{"compound": "AuGa₅", "space_group": "P-62m", "method": "MS-B86bl", "volume [Å³/atom]": 17.9}
{"compound": "Li₃Hf₂ZrSe₆", "space_group": "P-31m", "method": "r2SCAN", "volume [Å³/atom]": 20.0}
{"compound": "Ta₂NbWCu₂", "space_group": "Cmmm", "method": "r²SCAN+SOC", "volume [Å³/atom]": 15.6}
{"compound": "ordered Sc₀.₅Al₀.₅N", "space_group": "I4₁/amd", "system": "-1.5% isotropic strain within the (110) plane", "method": "HSE06", "volume [Å³/atom]": 9.7}
{"compound": "TaRu₅Si₄", "space_group": "P4/mmm", "system": "-0.75% isotropic strain within the (110) plane", "method": "GAM", "volume [Å³/atom]": 12.7}
{"compound": "KScSe₂", "space_group": "R-3m", "method": "PET-OMAD-S (machine-learned potential)", "volume [Å³/atom]": 25.3}
{"compound": "K2CO3", "space_group": "P63/mcm", "measured": "K2CO3 (P21/c): volume 15.66 Å³/atom (diffraction)", "method": "HSE06", "volume [Å³/atom]": 15.3}
{"compound": "NbNi6Cd", "space_group": "P4/mmm", "method": "PET-OMat-S (machine-learned potential)", "volume [Å³/atom]": 12.6}
{"compound": "GaAl₂P₃", "space_group": "P3m1", "system": "at 8 gigapascals", "method": "r2SCAN", "volume [Å³/atom]": 18.9}
{"compound": "CuPt-type PtAg", "method": "r²SCAN+rVV10", "volume [Å³/atom]": 15.8}
{"compound": "BeSiN₂", "space_group": "I-42d", "measured": "BeSiN2 (Pna21): volume 8.36 Å³/atom (diffraction)", "method": "rMS-RPBEl", "volume [Å³/atom]": 8.8}
{"compound": "Mg₂SrWO₆", "space_group": "C2/m", "method": "PET-MAD-S 1.6 (machine-learned potential)", "volume [Å³/atom]": 13.2}